Simulation summary

Formula, Symmetry, Case, Functional, Remark, Result, expt.
HfNbO4, P2_1/c, -, DFT (PBEsol), -, density 7.719 g/cm³; average nearest-neighbor distance 2.038 angstrom; unit-cell parameter a 5.711 angstrom; length of lattice vector b 4.797 angstrom; lattice parameter c 5.771 angstrom; β (conventional cell) 114.1 °, -
Ta2NbMoP4, P3m1, +1.5% biaxial strain in the (0001) plane, PET-OMAD-S (machine-learned potential), -, V/N 15.4 A^3/atom, -
MoReSe4, P-6m2, -, DFT-LDA, -, D(E) averaged from about 0.2 eV below to about 0.2 eV above EF 0.561 states/eV per atom, -
Mg4AsBr5, P-62m, -, SevenNet-l3i5 (machine-learned potential), -, min. optical phonon freq. at Γ (imag. as negative) 36.75 1/cm, -
hexagonal-diamond Ge, P63/mmc, -, PET-OMAD-S (machine-learned potential), -, V/N 22.8 A^3/atom, Ge (Fd-3m): volume 22.63 Å³/atom (diffraction)
CaFe2O4, I4_1/amd, -, AM05, doubtful: it includes the strain energy of another functional's geometry, ΔEf -1.62 eV/atom, CaFe2O4 (Pnma): formation enthalpy -363.37 kcal/mol (298 K)
NbGaBi, Cc, -, PET-OMat-S (machine-learned potential), without LO-TO splitting, highest-frequency Γ mode without LO–TO splitting 234 1/cm, -
BiTeCl, P6_3mc, -, DFT-LDA, -, computed minimum direct band gap 1.133 eV, "band gap 0.7 eV (polar hexagonal layered, optical spectroscopy)"
Pb5S2Se2Te, I4mm, I4mm order with 40% unlike pairs, DFT (PBEsol), -, energy relative to the I4mm ordering with 60% unlike pairs 4.252 meV/atom, -
Al2AsSb, R3m, +3% shear strain between [1-100] and [0001], PET-OMat-S+D3(BJ) (machine-learned potential), -, ΔE vs. the undeformed cell 1.985 meV/atom; shearing stress (τ) 0.818 GPa, -
Fe3Co3Cd2C2, P4mm, -, PET-OMat-S (machine-learned potential), -, bulk elastic modulus 175 GPa, -
Ni2CuInBi, P3m1, -, SevenNet-0 (machine-learned potential), -, Voigt–Reuss–Hill shear modulus 15.66 GPa; E_Hill 43.87 GPa; C11 119.9 GPa; C12 84.09 GPa; C13 63.11 GPa; C33 66.49 GPa, -
MnNiSSe, Pmc2_1, +1% uniaxial strain along [100], DFT (PBEsol), -, D(E) averaged from about 0.2 eV below to about 0.2 eV above EF 0.422 states/eV per atom; spin polarisation near the Fermi level 79.14 %; largest single-site spin moment (m_max) 3.351 Bohr magnetons, -
ZrSnS4, -, ultrathin sheet, HSE06 hybrid DFT, -, valence band maximum below the vacuum level 7.25 eV, -
InSe, R3m, "+1.5% biaxial strain in the (0001) plane, other dimensions held", PBE+D3(BJ), -, average nearest-neighbor distance 2.672 angstrom; distance from selenium to the closest atom in its first coordination shell 2.672 angstrom; longest center-to-vertex distance in the Se coordination polyhedron 2.672 angstrom, -
layered LiCoO2, R-3m, -, MACE-MPA-0 (machine-learned potential), -, V/N 8.5 A^3/atom, volume 8.06 Å³/atom (diffraction)
c-BN, -, -, DFT (PBE), without LO-TO splitting, highest-frequency Γ mode without LO–TO splitting 1026 1/cm, "highest zone-centre phonon 1056 cm⁻¹ (zinc blende (cubic), Raman scattering)"
VRh2Sn, I4/mmm, +1% biaxial strain in the (001) plane, r2SCAN meta-GGA, -, net magnetic moment μ 0.49 μB per atom, -
B1 BaSe, -, +1.2% uniaxial strain along [111], PET-OMat-S (machine-learned potential), -, V/N 37.6 A^3/atom, unstrained BaSe (Fm-3m): volume 35.94 Å³/atom (diffraction)
BaMnO3, R3m, +1.5% biaxial strain in the (0001) plane, DFT (PBEsol), doubtful, hole effective mass (harmonic mean over directions) 3.470 m_e, -
wurtzite GaN, P63mc, -, GW (G₀W₀@PBE), -, computed minimum direct band gap 2.820 eV, "band gap 3.5 eV (hexagonal, 0 K)"
hexagonal antiperovskite Ba3NBi, -, -, DFT (PBE), without LO-TO splitting, highest-frequency Γ mode without LO–TO splitting 426 1/cm, -
ordered Ga0.5Al0.5As, R3m, -, MACE-MPA-0 (machine-learned potential), -, V/N 23.5 A^3/atom, -
orthorhombic CsAgCl2, -, -, DFT-LDA, -, computed band-gap energy 2.10 eV, "band gap 4.17 eV (powder, UV-vis absorption)"